Simulation summary

In₂SnTe (I4̄2d)
functional: HSE
lattice thermal conductivity along a at 300 K by the Boltzmann equation in HSE06: 4.13 W/(m K)
lattice thermal conductivity along b at 300 K by the Boltzmann equation in HSE06: 4.13 W/(m K)
lattice thermal conductivity along c at 300 K by the Boltzmann equation in HSE06: 3.76 W/(m K)
free path beyond which half of the heat is carried at 300 K by the Boltzmann equation in HSE06: 77.6 nm
mean lattice thermal conductivity with one isotope of each element at 300 K by the Boltzmann equation in HSE06: 4.04 W/(m K)
share of the heat-carrying phonons' scattering that is by four-phonon collisions at 300 K by the Boltzmann equation in HSE06: 18.0 %

Ga₂SnTe (I4̄2d)
functional: HSE
lattice thermal conductivity along a at 300 K by the Boltzmann equation in HSE06: 8.69 W/(m K)
lattice thermal conductivity along b at 300 K by the Boltzmann equation in HSE06: 8.69 W/(m K)
lattice thermal conductivity along c at 300 K by the Boltzmann equation in HSE06: 7.68 W/(m K)
free path beyond which half of the heat is carried at 300 K by the Boltzmann equation in HSE06: 186.9 nm
mean lattice thermal conductivity with one isotope of each element at 300 K by the Boltzmann equation in HSE06: 8.49 W/(m K)
share of the heat-carrying phonons' scattering that is by four-phonon collisions at 300 K by the Boltzmann equation in HSE06: 11.8 %

wurtzite-stannite Cu₂CdGeS₄ (Pmn2₁)
functional: HSE
lattice thermal conductivity along a at 300 K by the Boltzmann equation in HSE06: 5.07 W/(m K)
lattice thermal conductivity along b at 300 K by the Boltzmann equation in HSE06: 3.70 W/(m K)
lattice thermal conductivity along c at 300 K by the Boltzmann equation in HSE06: 4.82 W/(m K)
free path beyond which half of the heat is carried at 300 K by the Boltzmann equation in HSE06: 139.3 nm
mean lattice thermal conductivity with one isotope of each element at 300 K by the Boltzmann equation in HSE06: 4.58 W/(m K)
share of the heat-carrying phonons' scattering that is by four-phonon collisions at 300 K by the Boltzmann equation in HSE06: 15.6 %

CuAl3As2Se2 (P-4m2)
functional: HSE
lattice thermal conductivity along a at 300 K by the Boltzmann equation in HSE06: 11.52 W/(m K)
lattice thermal conductivity along b at 300 K by the Boltzmann equation in HSE06: 11.52 W/(m K)
lattice thermal conductivity along c at 300 K by the Boltzmann equation in HSE06: 5.21 W/(m K)
free path beyond which half of the heat is carried at 300 K by the Boltzmann equation in HSE06: 100.8 nm
mean lattice thermal conductivity with one isotope of each element at 300 K by the Boltzmann equation in HSE06: 9.54 W/(m K)
share of the heat-carrying phonons' scattering that is by four-phonon collisions at 300 K by the Boltzmann equation in HSE06: 14.3 %

Ruddlesden-Popper Sr₂TiO₄ (I4/mmm)
functional: HSE
lattice thermal conductivity along a at 300 K by the Boltzmann equation in HSE06: 6.25 W/(m K)
lattice thermal conductivity along b at 300 K by the Boltzmann equation in HSE06: 6.25 W/(m K)
lattice thermal conductivity along c at 300 K by the Boltzmann equation in HSE06: 4.67 W/(m K)
free path beyond which half of the heat is carried at 300 K by the Boltzmann equation in HSE06: 8.0 nm
mean lattice thermal conductivity with one isotope of each element at 300 K by the Boltzmann equation in HSE06: 5.74 W/(m K)
share of the heat-carrying phonons' scattering that is by four-phonon collisions at 300 K by the Boltzmann equation in HSE06: 11.6 %
experiment: Sr2TiO4 (I4/mmm): thermal conductivity 2.9 W/(m K) (film, 200 nm, along c, 295 K, time-domain thermoreflectance)

Cu₂GeSe₃ (Cc)
functional: HSE
lattice thermal conductivity along a at 300 K by the Boltzmann equation in HSE06: 2.87 W/(m K)
lattice thermal conductivity along b at 300 K by the Boltzmann equation in HSE06: 2.92 W/(m K)
lattice thermal conductivity along c at 300 K by the Boltzmann equation in HSE06: 3.16 W/(m K)
free path beyond which half of the heat is carried at 300 K by the Boltzmann equation in HSE06: 104.0 nm
mean lattice thermal conductivity with one isotope of each element at 300 K by the Boltzmann equation in HSE06: 2.93 W/(m K)
share of the heat-carrying phonons' scattering that is by four-phonon collisions at 300 K by the Boltzmann equation in HSE06: 13.6 %
experiment: Cu2GeSe3 (low-temperature modification): thermal conductivity 2.4 W/(m K) (sample with excess Se)

CaTiF₅ (C2/c)
functional: HSE
remark: without scattering by spins
lattice thermal conductivity along a at 300 K by the Boltzmann equation in HSE06: 4.03 W/(m K)
lattice thermal conductivity along b at 300 K by the Boltzmann equation in HSE06: 2.36 W/(m K)
lattice thermal conductivity along c at 300 K by the Boltzmann equation in HSE06: 2.91 W/(m K)
mean lattice thermal conductivity with one isotope of each element at 300 K by the Boltzmann equation in HSE06: 3.17 W/(m K)
lattice thermal conductivity in its best direction at 300 K by the Boltzmann equation in HSE06: 4.22 W/(m K)

Na₃Mg₂SbS₆ (C2/m)
functional: HSE
lattice thermal conductivity along a at 300 K by the Boltzmann equation in HSE06: 2.99 W/(m K)
lattice thermal conductivity along b at 300 K by the Boltzmann equation in HSE06: 2.68 W/(m K)
lattice thermal conductivity along c at 300 K by the Boltzmann equation in HSE06: 1.92 W/(m K)
free path beyond which half of the heat is carried at 300 K by the Boltzmann equation in HSE06: 13.0 nm
mean lattice thermal conductivity with one isotope of each element at 300 K by the Boltzmann equation in HSE06: 2.49 W/(m K)
share of the heat-carrying phonons' scattering that is by four-phonon collisions at 300 K by the Boltzmann equation in HSE06: 9.0 %

Al₆C₃N₂ (R3̄m)
functional: HSE
lattice thermal conductivity along a at 300 K by the Boltzmann equation in HSE06: 46.49 W/(m K)
lattice thermal conductivity along b at 300 K by the Boltzmann equation in HSE06: 46.49 W/(m K)
lattice thermal conductivity along c at 300 K by the Boltzmann equation in HSE06: 29.69 W/(m K)
free path beyond which half of the heat is carried at 300 K by the Boltzmann equation in HSE06: 51.0 nm
mean lattice thermal conductivity with one isotope of each element at 300 K by the Boltzmann equation in HSE06: 40.95 W/(m K)
share of the heat-carrying phonons' scattering that is by four-phonon collisions at 300 K by the Boltzmann equation in HSE06: 3.2 %

CuInSeS (I212121)
functional: HSE
lattice thermal conductivity along a at 300 K by the Boltzmann equation in HSE06: 5.77 W/(m K)
lattice thermal conductivity along b at 300 K by the Boltzmann equation in HSE06: 5.46 W/(m K)
lattice thermal conductivity along c at 300 K by the Boltzmann equation in HSE06: 5.54 W/(m K)
free path beyond which half of the heat is carried at 300 K by the Boltzmann equation in HSE06: 191.5 nm
mean lattice thermal conductivity with one isotope of each element at 300 K by the Boltzmann equation in HSE06: 5.61 W/(m K)
share of the heat-carrying phonons' scattering that is by four-phonon collisions at 300 K by the Boltzmann equation in HSE06: 18.0 %

Sr3AlAs3 (Cmce)
functional: HSE
lattice thermal conductivity along a at 300 K by the Boltzmann equation in HSE06: 1.50 W/(m K)
lattice thermal conductivity along b at 300 K by the Boltzmann equation in HSE06: 1.49 W/(m K)
lattice thermal conductivity along c at 300 K by the Boltzmann equation in HSE06: 1.87 W/(m K)
free path beyond which half of the heat is carried at 300 K by the Boltzmann equation in HSE06: 31.8 nm
mean lattice thermal conductivity with one isotope of each element at 300 K by the Boltzmann equation in HSE06: 1.62 W/(m K)
share of the heat-carrying phonons' scattering that is by four-phonon collisions at 300 K by the Boltzmann equation in HSE06: 7.0 %

NiV2Te2O10 (P-1)
functional: HSE
remark: without scattering by spins
lattice thermal conductivity along a at 300 K by the Boltzmann equation in HSE06: 1.87 W/(m K)
lattice thermal conductivity along b at 300 K by the Boltzmann equation in HSE06: 3.05 W/(m K)
lattice thermal conductivity along c at 300 K by the Boltzmann equation in HSE06: 2.87 W/(m K)
mean lattice thermal conductivity with one isotope of each element at 300 K by the Boltzmann equation in HSE06: 2.62 W/(m K)
lattice thermal conductivity in its best direction at 300 K by the Boltzmann equation in HSE06: 3.11 W/(m K)

AgIn5Te8 (P-42m)
functional: HSE
lattice thermal conductivity along a at 300 K by the Boltzmann equation in HSE06: 2.47 W/(m K)
lattice thermal conductivity along b at 300 K by the Boltzmann equation in HSE06: 2.47 W/(m K)
lattice thermal conductivity along c at 300 K by the Boltzmann equation in HSE06: 1.28 W/(m K)
free path beyond which half of the heat is carried at 300 K by the Boltzmann equation in HSE06: 57.2 nm
mean lattice thermal conductivity with one isotope of each element at 300 K by the Boltzmann equation in HSE06: 2.09 W/(m K)
share of the heat-carrying phonons' scattering that is by four-phonon collisions at 300 K by the Boltzmann equation in HSE06: 16.5 %
experiment: thermal conductivity 1.08 W/(m K) (polycrystal, 295 K, laser flash)

orthorhombic ZnGeN₂
functional: HSE
lattice thermal conductivity along a at 300 K by the Boltzmann equation in HSE06: 61.19 W/(m K)
lattice thermal conductivity along b at 300 K by the Boltzmann equation in HSE06: 63.49 W/(m K)
lattice thermal conductivity along c at 300 K by the Boltzmann equation in HSE06: 66.36 W/(m K)
free path beyond which half of the heat is carried at 300 K by the Boltzmann equation in HSE06: 480.5 nm
mean lattice thermal conductivity with one isotope of each element at 300 K by the Boltzmann equation in HSE06: 68.65 W/(m K)
share of the heat-carrying phonons' scattering that is by four-phonon collisions at 300 K by the Boltzmann equation in HSE06: 3.3 %

stannite Cu₂MgSnS₄
functional: HSE
lattice thermal conductivity along a at 300 K by the Boltzmann equation in HSE06: 5.61 W/(m K)
lattice thermal conductivity along b at 300 K by the Boltzmann equation in HSE06: 5.61 W/(m K)
lattice thermal conductivity along c at 300 K by the Boltzmann equation in HSE06: 5.61 W/(m K)
free path beyond which half of the heat is carried at 300 K by the Boltzmann equation in HSE06: 144.6 nm
mean lattice thermal conductivity with one isotope of each element at 300 K by the Boltzmann equation in HSE06: 5.65 W/(m K)
share of the heat-carrying phonons' scattering that is by four-phonon collisions at 300 K by the Boltzmann equation in HSE06: 17.3 %

monoclinic CuF2 (P21/c)
functional: HSE
remark: without scattering by spins
lattice thermal conductivity along a at 300 K by the Boltzmann equation in HSE06: 4.87 W/(m K)
lattice thermal conductivity along b at 300 K by the Boltzmann equation in HSE06: 5.97 W/(m K)
lattice thermal conductivity along c at 300 K by the Boltzmann equation in HSE06: 10.45 W/(m K)
mean lattice thermal conductivity with one isotope of each element at 300 K by the Boltzmann equation in HSE06: 6.39 W/(m K)
lattice thermal conductivity in its best direction at 300 K by the Boltzmann equation in HSE06: 10.45 W/(m K)

La₆WO₁₂ (R3̄)
functional: HSE
lattice thermal conductivity along a at 300 K by the Boltzmann equation in HSE06: 2.82 W/(m K)
lattice thermal conductivity along b at 300 K by the Boltzmann equation in HSE06: 2.82 W/(m K)
lattice thermal conductivity along c at 300 K by the Boltzmann equation in HSE06: 3.35 W/(m K)
free path beyond which half of the heat is carried at 300 K by the Boltzmann equation in HSE06: 24.1 nm
mean lattice thermal conductivity with one isotope of each element at 300 K by the Boltzmann equation in HSE06: 3.00 W/(m K)
share of the heat-carrying phonons' scattering that is by four-phonon collisions at 300 K by the Boltzmann equation in HSE06: 7.0 %

Sr₂GeO₄ (P3̄m1)
functional: HSE
lattice thermal conductivity along a at 300 K by the Boltzmann equation in HSE06: 1.39 W/(m K)
lattice thermal conductivity along b at 300 K by the Boltzmann equation in HSE06: 1.39 W/(m K)
lattice thermal conductivity along c at 300 K by the Boltzmann equation in HSE06: 3.02 W/(m K)
free path beyond which half of the heat is carried at 300 K by the Boltzmann equation in HSE06: 4.5 nm
mean lattice thermal conductivity with one isotope of each element at 300 K by the Boltzmann equation in HSE06: 1.95 W/(m K)
share of the heat-carrying phonons' scattering that is by four-phonon collisions at 300 K by the Boltzmann equation in HSE06: 14.5 %

KCuZrSe₃ (Cmcm)
functional: HSE
lattice thermal conductivity along a at 300 K by the Boltzmann equation in HSE06: 1.96 W/(m K)
lattice thermal conductivity along b at 300 K by the Boltzmann equation in HSE06: 0.45 W/(m K)
lattice thermal conductivity along c at 300 K by the Boltzmann equation in HSE06: 1.71 W/(m K)
free path beyond which half of the heat is carried at 300 K by the Boltzmann equation in HSE06: 8.3 nm
mean lattice thermal conductivity with one isotope of each element at 300 K by the Boltzmann equation in HSE06: 1.38 W/(m K)
share of the heat-carrying phonons' scattering that is by four-phonon collisions at 300 K by the Boltzmann equation in HSE06: 16.2 %

CaO
functional: HSE
lattice thermal conductivity along a at 300 K by the Boltzmann equation in HSE06: 25.48 W/(m K)
lattice thermal conductivity along b at 300 K by the Boltzmann equation in HSE06: 25.48 W/(m K)
lattice thermal conductivity along c at 300 K by the Boltzmann equation in HSE06: 25.48 W/(m K)
free path beyond which half of the heat is carried at 300 K by the Boltzmann equation in HSE06: 32.2 nm
mean lattice thermal conductivity with one isotope of each element at 300 K by the Boltzmann equation in HSE06: 26.42 W/(m K)
share of the heat-carrying phonons' scattering that is by four-phonon collisions at 300 K by the Boltzmann equation in HSE06: 10.4 %
experiment: thermal conductivity 13.9 W/(m K) (ceramic, pore-free), thermal conductivity 14 W/(m K) (ceramic, pore-free)

RbCuMnS₂ (I4̄m2)
functional: HSE
remark: without scattering by spins
lattice thermal conductivity along a at 300 K by the Boltzmann equation in HSE06: 1.81 W/(m K)
lattice thermal conductivity along b at 300 K by the Boltzmann equation in HSE06: 1.81 W/(m K)
lattice thermal conductivity along c at 300 K by the Boltzmann equation in HSE06: 0.89 W/(m K)
mean lattice thermal conductivity with one isotope of each element at 300 K by the Boltzmann equation in HSE06: 1.51 W/(m K)
lattice thermal conductivity in its best direction at 300 K by the Boltzmann equation in HSE06: 1.81 W/(m K)

CuMnO₂ (C2/m)
functional: HSE
remark: without scattering by spins
lattice thermal conductivity along a at 300 K by the Boltzmann equation in HSE06: 9.78 W/(m K)
lattice thermal conductivity along b at 300 K by the Boltzmann equation in HSE06: 33.05 W/(m K)
lattice thermal conductivity along c at 300 K by the Boltzmann equation in HSE06: 30.92 W/(m K)
mean lattice thermal conductivity with one isotope of each element at 300 K by the Boltzmann equation in HSE06: 25.08 W/(m K)
lattice thermal conductivity in its best direction at 300 K by the Boltzmann equation in HSE06: 33.05 W/(m K)

ZnBeO₂ (I4̄2d)
functional: HSE
lattice thermal conductivity along a at 300 K by the Boltzmann equation in HSE06: 27.57 W/(m K)
lattice thermal conductivity along b at 300 K by the Boltzmann equation in HSE06: 27.57 W/(m K)
lattice thermal conductivity along c at 300 K by the Boltzmann equation in HSE06: 23.82 W/(m K)
free path beyond which half of the heat is carried at 300 K by the Boltzmann equation in HSE06: 160.8 nm
mean lattice thermal conductivity with one isotope of each element at 300 K by the Boltzmann equation in HSE06: 27.78 W/(m K)
share of the heat-carrying phonons' scattering that is by four-phonon collisions at 300 K by the Boltzmann equation in HSE06: 4.0 %

pseudobrookite MgTi₂O₅
functional: HSE
lattice thermal conductivity along a at 300 K by the Boltzmann equation in HSE06: 10.81 W/(m K)
lattice thermal conductivity along b at 300 K by the Boltzmann equation in HSE06: 9.15 W/(m K)
lattice thermal conductivity along c at 300 K by the Boltzmann equation in HSE06: 9.76 W/(m K)
free path beyond which half of the heat is carried at 300 K by the Boltzmann equation in HSE06: 70.9 nm
mean lattice thermal conductivity with one isotope of each element at 300 K by the Boltzmann equation in HSE06: 9.94 W/(m K)
share of the heat-carrying phonons' scattering that is by four-phonon collisions at 300 K by the Boltzmann equation in HSE06: 7.2 %